Simulation summary

* orthorhombic lithium copper vanadate: r²SCAN net moment 0.00 μB per atom [expt.: saturation moment per atom 0.1643 μB (single crystal, in a saturating field, along c, 1.3 K, pulsed-field magnetisation)]
* Nb3Be2B4 (space group C2/m): r²SCAN net moment 0.00 μB per atom
* tetragonal Ag$_{2}$HgSiTe$_{4}$ (space group I$\bar{4}$2m): HSE06+D3 net moment 0.00 μB per atom
* monoclinic Ca$_{3}$V$_{2}$O$_{8}$ (tricalcium divanadate) (space group C2/m): r²SCAN+U net moment 0.00 μB per atom
* zircon-type lutetium vanadate (space group I4$_{1}$/amd): r²SCAN net moment 0.00 μB per atom
* orthorhombic La$_{2}$SnAs (space group Cmcm): r²SCAN+rVV10 net moment 0.00 μB per atom
* monoclinic V$_{15}$FeC$_{8}$ (space group Cm): r²SCAN net moment 0.10 μB per atom
* Cd4Te3Se (space group I-42m): r²SCAN+rVV10 net moment 0.00 μB per atom